Calculated properties

WC predicts that Y4HfZrN6 in C2/m has a density of states within about 0.4 eV of the Fermi level of 0.193 states/eV per atom. HSE06 predicts that Fe3AlSi2 in P4/mmm has a density of states within about 0.4 eV of the Fermi level of 0.193 states/eV per atom. rMS-RPBEl predicts that monoclinic CuV5 in P2/m has a density of states within about 0.4 eV of the Fermi level of 1.152 states/eV per atom. HISS gives trigonal Cr2MoRh9 in P-3m1 a density of states within about 0.4 eV of the Fermi level of 0.581 states/eV per atom, a spin polarisation near the Fermi level of 22.47 % and a largest spin moment on one atom of 3.503 μB. HISS predicts that tetragonal NbPd2Pt in I4/mmm has a density of states within about 0.4 eV of the Fermi level of 0.347 states/eV per atom and an energy of mixing from NbPd3 and NbPt3 in the I4/mmm structure of -3.909 meV/atom. LDA (VWN) gives orthorhombic HgPd2Zr in Fmmm a density of states within about 0.4 eV of the Fermi level of 0.746 states/eV per atom. r2SCAN predicts that tetragonal GaInMg6Sr in P4mm has a density of states within about 0.4 eV of the Fermi level of 0.364 states/eV per atom, a highest zone-centre vibration of the computed cell of 255.1 cm⁻¹ and an energy of mixing from SrMg6Ga2 and SrMg6In2 in the P4/mmm structure of 1.256 meV/atom. HSE06 gives tetragonal HfIn3MgZr in I4/mmm a density of states within about 0.4 eV of the Fermi level of 0.407 states/eV per atom and a highest zone-centre vibration of the computed cell of 223.3 cm⁻¹. vdW-DF2 predicts that tetragonal PdSb3Ta2 in P-4m2 has a density of states within about 0.4 eV of the Fermi level of 0.642 states/eV per atom. r2SCAN gives BaAuAs in P-6m2 a density of states within about 0.4 eV of the Fermi level of 0.190 states/eV per atom. PBEsol predicts that orthorhombic Ca3Ir6Lu2Y in Cmmm has a density of states within about 0.4 eV of the Fermi level of 0.409 states/eV per atom, a shear modulus (Hill average) of 50.79 GPa, a Young's modulus (Hill average) of 132.9 GPa, a Poisson's ratio (Hill average) of 0.308, a longitudinal speed of sound in a polycrystal of 3.810 km/s and a transverse speed of sound in a polycrystal of 2.005 km/s. AM05 predicts that monoclinic MnTe5 in P2/m has a density of states within about 0.4 eV of the Fermi level of 0.429 states/eV per atom and a largest spin moment on one atom of 3.664 μB. PBEsol predicts that monoclinic Au4Nb in C2/m has a density of states within about 0.4 eV of the Fermi level of 0.762 states/eV per atom, a shear modulus (Hill average) of 31.67 GPa, a Young's modulus (Hill average) of 90.02 GPa, a highest zone-centre vibration of the computed cell of 180.7 cm⁻¹, a Poisson's ratio (Hill average) of 0.421 and a longitudinal speed of sound in a polycrystal of 3.671 km/s. r2SCAN predicts that HfTa3Pd2Si4 in Cm has a density of states within about 0.4 eV of the Fermi level of 0.299 states/eV per atom, a highest zone-centre vibration of the computed cell of 506.8 cm⁻¹ and an energy of mixing from Hf2PdSi2 and Ta2PdSi2 in the Immm structure of -9.564 meV/atom. optB88-vdW gives orthorhombic CHfMoN2Zr in Cmcm a density of states within about 0.4 eV of the Fermi level of 0.548 states/eV per atom. PBEsol gives CaPtIn2 in Cmcm a density of states within about 0.4 eV of the Fermi level of 0.404 states/eV per atom. r2SCAN+D3(BJ) gives WTiSe3Te in P3m1 (-4.5% biaxial strain in the (0001) plane, other dimensions held) a density of states within about 0.4 eV of the Fermi level of 0.376 states/eV per atom, an energy relative to the unstrained cell of 49.24 meV/atom and a mean in-plane stress, positive in tension of -8.214 GPa. In the lab, unstrained Ga4Mn (cubic PtHg4 type, Im-3m) shows an ordered moment of 0.8 μB (for Mn, 1.5 K, neutron powder diffraction). r2SCAN+rVV10 predicts that cubic Ga4Mn in Im-3m (-1% biaxial strain in the (001) plane) has a density of states within about 0.4 eV of the Fermi level of 0.241 states/eV per atom, a largest spin moment on one atom of 1.864 μB, an energy relative to the unstrained cell of 2.024 meV/atom and a mean in-plane stress, positive in tension of -1.932 GPa. LDA predicts that monoclinic Ca2LaN2 in C2/m has a density of states within about 0.4 eV of the Fermi level of 0.248 states/eV per atom. r2SCAN gives monoclinic CaPt2Y in C2 a density of states within about 0.4 eV of the Fermi level of 0.426 states/eV per atom. r2SCAN+SOC gives Zn2Y6Ga3Si in I4mm (on the lattice of Mg2Y6Ga3Si) a density of states within about 0.4 eV of the Fermi level of 0.526 states/eV per atom. r2SCAN+rVV10 predicts that 1T-platinum diselenide has a density of states within about 0.4 eV of the Fermi level of 0.185 states/eV per atom. LDA gives monoclinic Cl4Pb5Si2Sr in C2/m a density of states within about 0.4 eV of the Fermi level of 0.230 states/eV per atom. vdW-DF3-opt2 predicts that orthorhombic AlSc3Si2 in Immm has a density of states within about 0.4 eV of the Fermi level of 0.568 states/eV per atom. r2SCAN predicts that orthorhombic BaGa2InSi in Fmm2 has a density of states within about 0.4 eV of the Fermi level of 0.222 states/eV per atom. HSE06 predicts that AuInSn in Pmn21 has a density of states within about 0.4 eV of the Fermi level of 0.304 states/eV per atom. optB86b-vdW predicts that triclinic Ca3Hf3P4Sb2 in P-1 has a density of states within about 0.4 eV of the Fermi level of 0.215 states/eV per atom. HSE06 gives monoclinic Cd5S2SnTe4 in Cm (on the lattice of SnGe5S2Te4) a density of states within about 0.4 eV of the Fermi level of 0.091 states/eV per atom. r2SCAN+D3(BJ) gives Au4Si in I-42m a density of states within about 0.4 eV of the Fermi level of 0.128 states/eV per atom. PBEsol predicts that monoclinic BY5 in C2/m has a density of states within about 0.4 eV of the Fermi level of 1.395 states/eV per atom and a highest zone-centre vibration of the computed cell of 430.6 cm⁻¹. r2SCAN gives orthorhombic Mo3Ru2V6Zn in Immm a density of states within about 0.4 eV of the Fermi level of 0.659 states/eV per atom. LDA gives orthorhombic Mo3Nb in Immm a density of states within about 0.4 eV of the Fermi level of 0.562 states/eV per atom.